DFT results

We ran SevenNet-l3i5 (machine-learned potential) on α-manganese(II) sulfide (remark: not the ground state; without LO-TO splitting) and found that its highest zone-center phonon is 181 cm⁻¹. Experiment gives it a highest zone-centre phonon of 185 cm⁻¹ (rock salt, infrared reflectance). We ran DFT-PBE on ordered InAs₀.₅Sb₀.₅ (P-4m2, tetragonal) (remark: without LO-TO splitting) and found that its highest zone-center phonon is 186 cm⁻¹. We ran DFT-PBE on LiBaAs (P-6m2) (+1.2% biaxial strain in the (0001) plane) (remark: without LO-TO splitting) and found that its highest zone-center phonon is 323 cm⁻¹. We ran PET-OMat-S (machine-learned potential) on ordered PbMgS₁.₅Se₀.₅ (P3m1, trigonal) (remark: without LO-TO splitting) and found that its highest zone-center phonon is 333 cm⁻¹.